NaZn(OH)3 [P42bc] (gap: HSE06, wavelength: 589, thickness: 500) was studied in r2SCAN+rVV10, where its calculated Kane energy EP of the lowest direct interband transition equals 1.42 eV.
Within DFT-r2SCAN, a (110)-oriented surface of tetragonal AlTa2O6 [P4_2/mnm] is found to have a surface formation energy of 0.9 J/m2.
tetragonal Nd2Rh2Pd4B [P4/mmm] was studied in Meep, on r2SCAN, where its extinction ratio of the wire grid at 365 nm equals 33.8 dB and its wire-grid polarizer transmittance at 365 nm equals 65 %.
Within DFT-r2SCAN, orthorhombic Ta3C2 [Immm] is found to have a cell volume per atom of 13 A^3/atom.
Within HSE06+D3, trigonal CdGe2I6 [P-31m] is found to have a formation enthalpy of -0.4 eV/atom.
Within r2SCANh, GdFeO3-type lanthanum titanium trioxide is found to have a total magnetic moment per atom of 0.0 Bohr magnetons per atom. In the lab, LaTiO3 (phase not stated) shows a saturation moment per atom of 0.0014 μB (4.2 K, weak ferromagnet).
Within DFT-r2SCAN, a (31-2)-oriented surface of monoclinic Ti4NbC4 [C2/m] is found to have a surface formation energy of 2.0 J/m2.
Within DFT-r2SCAN, CaHfO3 [R3c] is found to have a formation enthalpy of -3.6 eV/atom. When CaHfO3 (Pnma) is measured, the formation enthalpy is -433 kcal/mol, or -3.755 eV/atom (298 K).
La2SnO [P4/nmm] was studied in DFT-r2SCAN, where its total magnetic moment per atom equals 0.0 Bohr magnetons per atom.
Within DFT-r2SCAN, orthorhombic Cs2LiNbS4 [Fddd] is found to have a high-frequency dielectric constant ε∞ (r2SCAN) of 3.51.
monoclinic Nb6SiC3 [P2_1/m] was studied in DFT-r2SCAN, where its total magnetic moment per atom equals 0.0 Bohr magnetons per atom.
Within Boltzmann equation in r2SCAN, CdZn2S3 [Cc] is found to have a relative coherence contribution to the lattice thermal conductivity at room temperature (BTE, r2SCAN) of 1.25 %, a r2SCAN anisotropy ratio (max/min) of the lattice thermal conductivity κL at room temperature of 1.14, a smallest principal value of the lattice thermal conductivity tensor at room temperature calculated with the r²SCAN functional of 9.83 W/(m K), a mode-averaged phonon linewidth normalized by frequency at room temperature with the r2SCAN meta-GGA of 1.4 % and an average lattice thermal conductivity at room temperature from the Boltzmann transport equation with r2SCAN of 10.47 W/(m K).
Within optB86b-vdW, orthorhombic HoB [Cmcm] is found to have a mass density of 8.37 g/cm3, a decomposition energy (negative if stable) of 63 meV per atom and a N(EF) of 0.67 per eV per atom.
trigonal Ti6ON2 [P-31m] was studied in DFT-r2SCAN, where its clean-limit London penetration depth (r2SCAN, with any spin-orbit correction) equals 77 nm, its clean-limit coherence length (r2SCAN, with any SOC correction) equals 295 nm, its product λ⟨ω²⟩ of EPC constant and mean square phonon frequency in r2SCAN, with any SOC correction equals 579 meV² and its α²F-weighted log-average phonon energy from r2SCAN, including any correction for SOC equals 30.0 meV.
trigonal Co2Al [P-3m1] was studied in DFT-r2SCAN, where its spectral bandwidth of optical hyperbolicity equals 0.00 eV, its chroma equals 12, its L* value equals 76, its a* value equals 11, its CIE b* equals 4 and its smallest principal value of ħω_p equals 5.56 eV.
Within Boltzmann equation in r2SCAN+rVV10, tetragonal beryllium diphosphide [I4_1/amd] (temperature: 300) is found to have a r2SCAN BTE mode-averaged phonon linewidth normalized by frequency at room temperature of 0.23 % and a relative coherence contribution to the lattice thermal conductivity at room temperature (BTE, r2SCAN) of 0.19 %.
triclinic bismuth triazide [P-1] was studied in r2SCAN+D4, where its mass density equals 4.06 g/cm3 and its decomposition energy (negative if stable) equals 576 meV per atom.
RhSnS [P21/c] was studied in Slack's formula on r2SCAN's elastic constants, where its phonon thermal conductivity at room temperature (Slack model) equals 11.4 W/(m K).
hexagonal ScNbGaC [P-6m2] was studied in r2SCAN, Reuss's bound at 300 K, where its bulk modulus in the Reuss approximation at room temperature from the r2SCAN meta-GGA equals 133.9 GPa.
Within DFT-HSE06, orthorhombic C4N4Te [P2_12_12_1] is found to have a calculated minimum direct band gap of 2.64 eV.
Within DFT-r2SCAN, a (10-10)-oriented surface of hexagonal ErGaO3 is found to have a surface formation energy of 1.2 J/m2.
monazite-type strontium selenate was studied in DFT-r2SCAN, where its cell volume per atom equals 15 A^3/atom. When SrSeO4 (P21/c) is measured, the volume is 14.52 Å³/atom (diffraction).
In2Mo3O12 [Pbcn] was studied in r2SCAN with independent particles and HSE06's gap, at long wavelengths, where its static birefringence Δn (IPA) equals 0.008 and its zero-frequency IPA refractive index n(0) equals 1.82.
Within DFT-HSE06, tetragonal Ca4Bi2O [I4/mmm] is found to have a calculated minimum direct band gap of 1.73 eV.
monoclinic Na2MgGeO4 [Pc] (temperature: 300, mass of: Na, mass: 69.0) was studied in Boltzmann equation in the hybrid HSE06, with Na's mass set to 69, where its HSE06 Boltzmann-transport mean phonon thermal conductivity at room temperature with mass substitution on one element equals 5.09 W/(m K), its largest eigenvalue of the κl tensor at room temperature (Peierls–Boltzmann equation, HSE06, mass of one species rescaled) equals 5.72 W/(m K), its lowest directional κL at room temperature from the HSE06 phonon Boltzmann transport equation with one element's mass modified equals 4.59 W/(m K), its lattice thermal conductivity anisotropy ratio κ_max/κ_min at room temperature (BTE, HSE06, one element's mass changed) equals 1.25, its average κL without isotope scattering at room temperature (HSE06 BTE, one element's mass modified) equals 5.10 W/(m K) and its average fractional linewidth Γ/ω at room temperature from the HSE06 phonon BTE with a fictitious mass for one atomic species equals 2.70 %.
Within DFT-HSE06, orthorhombic BaPbAl4O8 [Imm2] is found to have a cell volume per atom of 14 A^3/atom.
Within DFT-HSE06, orthorhombic gallium tantalate [Pnc2] is found to have a cell volume per atom of 11 A^3/atom.
Within DFT-r2SCAN, Sr5Bi3O12 [P-1] is found to have a shear modulus μ of 54 GPa and a Young's modulus of 140 GPa.
Within DFT-r2SCAN, a (100)-oriented surface of triclinic Ba3Ga4O9 [P-1] is found to have a surface formation energy of 0.7 J/m2.
monoclinic La4AgTe3 [P2/c] was studied in DFT-HSE06, where its calculated electronic band gap equals 0.0 eV.
Within r2SCAN+rVV10, orthorhombic Ca3Zr2O7 [Cmcm] is found to have a formation enthalpy of -3.5 eV/atom.
Within HSEsol, tetragonal CdZn4Se5 [I-4] (remark: without LO-TO splitting) is found to have a highest optical phonon frequency at Γ of 225 cm⁻¹.